Q: What does rev-vdW-DF2 give for Ti3MoSi2 (P-3m1, No. 164) (in the unit cell of Ti3MoAl2)?
A: The near-Fermi-level density of states (DOS, window half-width ≈ 0.2 eV) is 0.808 states/eV per atom.

Task: estimate the MS-PBEl result for double perovskite MgLa2GeO6.
Answer: volume 11.9 Å^3/atom

Task: estimate the DFT-HSE06 result for Li2HgCl4 (I-42m, No. 121) (under 0.5 GPa).
Answer: theoretical minimum vertical band gap 4.284 eV

Q: What does DFT-PBEsol give for Zr5Al (Cmmm, No. 65) (remark: without LO-TO splitting)?
A: The top zone-centre optical mode is 252 1/cm.

Q: What does DFT-r2SCAN give for NiAs-type NbS (P63/mmc)?
A: The volume is 15.6 Å^3/atom.
In the lab, it shows a volume of 15.42 Å³/atom (diffraction).

Q: What does revTPSS give for MgB2C2 (Pnnm, No. 58)?
A: The volume is 9.2 Å^3/atom.

Task: estimate the DFT-PBEsol result for BaMg2Sb2O8 (R-3, No. 148).
Answer: volume 14.1 Å^3/atom

Q: What does DFT-PBEsol give for LiSeSbS (Pm, No. 6) (in the unit cell of LiSeAsS) (remark: without LO-TO splitting)?
A: The top zone-centre optical mode is 331 1/cm.